AlBN2 (P-6m2) / PET-MAD-S 1.6+D3(BJ) (machine-learned potential) (remark: without LO-TO splitting) / maximum zone-center phonon frequency (no LO-TO splitting) 1255 1/cm
In2TeSe (R3m) / PET-OMat-S+D3(BJ) (machine-learned potential) (remark: without LO-TO splitting) / maximum zone-center phonon frequency (no LO-TO splitting) 207 1/cm
SrCd2As2 (P-3m1), ε_[1-100] = +1%, uniaxial / optB88-vdW (remark: doubtful: the differences between the cells may be largely numerical noise or rounding; without LO-TO splitting) / maximum zone-center phonon frequency (no LO-TO splitting) 167 1/cm
CaC2-type LuC2 (I4/mmm) / r²SCAN (remark: without LO-TO splitting) / maximum zone-center phonon frequency (no LO-TO splitting) 1660 1/cm
magnesium bismuthide (Mg3Bi2) (P-3m1), using the Mg3Sb2 cell parameters / PET-MAD-S 1.6 (machine-learned potential) (remark: without LO-TO splitting) / maximum zone-center phonon frequency (no LO-TO splitting) 255 1/cm
CSi3 (P-4m2), P = 6 GPa / GFN1-xTB (tight binding) (remark: without LO-TO splitting) / maximum zone-center phonon frequency (no LO-TO splitting) 556 1/cm
NaLaGe2O6 (I-42m) / MACE-MPA-0 (machine-learned potential) (remark: without LO-TO splitting) / maximum zone-center phonon frequency (no LO-TO splitting) 724 1/cm
Pd2AuBi (Fm-3m) / PBE (remark: without LO-TO splitting) / maximum zone-center phonon frequency (no LO-TO splitting) 122 1/cm
SnSi3Ge4 (P-43m) / PBEsol (remark: without LO-TO splitting) / maximum zone-center phonon frequency (no LO-TO splitting) 386 1/cm
Cd2STe (P3m1) / PBE+D4 (remark: without LO-TO splitting) / maximum zone-center phonon frequency (no LO-TO splitting) 256 1/cm
VPdSi (P-62m) / PET-OMat-S (machine-learned potential) (remark: not the ground state; without LO-TO splitting) / maximum zone-center phonon frequency (no LO-TO splitting) 380 1/cm
B1 indium nitride, P = 12 GPa / PBEsol (remark: without LO-TO splitting) / maximum zone-center phonon frequency (no LO-TO splitting) 337 1/cm; vs lab value: InN (F-43m): highest zone-centre phonon = 457 cm⁻¹ (film, Raman scattering)
WMoO6 (Amm2), (001)-plane biaxial strain: +2%, cell clamped out of plane / PBEsol (remark: without LO-TO splitting) / maximum zone-center phonon frequency (no LO-TO splitting) 900 1/cm
lithium scandate (LiScO2) (I41/amd) / PBEsol (remark: without LO-TO splitting) / maximum zone-center phonon frequency (no LO-TO splitting) 510 1/cm
CoTi (Pm-3m) / MACE-MPA-0 (machine-learned potential) (remark: without LO-TO splitting) / maximum zone-center phonon frequency (no LO-TO splitting) 158 1/cm
MgZnO2 (R-3m), (0001)-plane biaxial strain: +2.4%, cell clamped out of plane / PBE+D3 (remark: doubtful; without LO-TO splitting) / maximum zone-center phonon frequency (no LO-TO splitting) 502 1/cm
Ge2ZrTiO6 (Pmm2) / MACE-MPA-0 (machine-learned potential) (remark: without LO-TO splitting) / maximum zone-center phonon frequency (no LO-TO splitting) 815 1/cm
ScSn3N4 (Pm-3m) / MACE-MPA-0 (machine-learned potential) (remark: without LO-TO splitting) / maximum zone-center phonon frequency (no LO-TO splitting) 220 1/cm
CoNiGeSi (Pmmm) / MACE-MPA-0 (machine-learned potential) (remark: without LO-TO splitting) / maximum zone-center phonon frequency (no LO-TO splitting) 260 1/cm
Al3PAs2 (P3m1) / PET-OMAD-S (machine-learned potential) (remark: without LO-TO splitting) / maximum zone-center phonon frequency (no LO-TO splitting) 423 1/cm
HfTaSe4, nanosheet, biaxial in-plane strain ε = +1.5% / PBE (remark: without LO-TO splitting) / maximum zone-center phonon frequency (no LO-TO splitting) 233 1/cm
BST50 (BaSrTi2O6) (Pmm2), P = 6 GPa / PBEsol (remark: without LO-TO splitting) / maximum zone-center phonon frequency (no LO-TO splitting) 754 1/cm
SiGe (Pmma), +3.6% shear, axes [010] and [100] / MACE-MPA-0 (machine-learned potential) (remark: without LO-TO splitting) / maximum zone-center phonon frequency (no LO-TO splitting) 413 1/cm; vs lab value: Si0.5Ge0.5 (diamond-type random alloy, Fd-3m): highest zone-centre phonon = 490 cm⁻¹ (film, 300 K, Raman scattering)
barium aluminum tantalate (Ba2AlTaO6) (P4/mmm) / PBEsol (remark: without LO-TO splitting) / maximum zone-center phonon frequency (no LO-TO splitting) 707 1/cm
Al4Se3S (P3m1) / PET-MAD-S 1.6+D3(BJ) (machine-learned potential) (remark: without LO-TO splitting) / maximum zone-center phonon frequency (no LO-TO splitting) 454 1/cm
Y2Ag5Al (R-3m) / PET-OMat-S (machine-learned potential) (remark: without LO-TO splitting) / maximum zone-center phonon frequency (no LO-TO splitting) 176 1/cm
SnSiO4 (Cmmm) / r²SCAN (remark: doubtful: two programs disagree under PBEsol; without LO-TO splitting) / maximum zone-center phonon frequency (no LO-TO splitting) 859 1/cm
Na2MgCd (P63/mmc), ε_[1-100] = +3%, uniaxial / PBE (remark: without LO-TO splitting) / maximum zone-center phonon frequency (no LO-TO splitting) 190 1/cm
cuprite cuprous oxide / LDA (remark: without LO-TO splitting) / maximum zone-center phonon frequency (no LO-TO splitting) 693 1/cm; vs lab value: highest zone-centre phonon = 605 cm⁻¹ (cuprite, single crystal, infrared reflectance with Kramers-Kronig transformation)
ZrSi5C3Ge3 (P3m1) / PET-OMat-S (machine-learned potential) (remark: without LO-TO splitting) / maximum zone-center phonon frequency (no LO-TO splitting) 748 1/cm
LaYO3 (P3m1), +0.75% uniaxial strain along [0001] / PET-OMAD-S+D3(BJ) (machine-learned potential) (remark: without LO-TO splitting) / maximum zone-center phonon frequency (no LO-TO splitting) 467 1/cm
Si2GeSn (P3m1) / LDA+SOC (remark: without LO-TO splitting) / maximum zone-center phonon frequency (no LO-TO splitting) 447 1/cm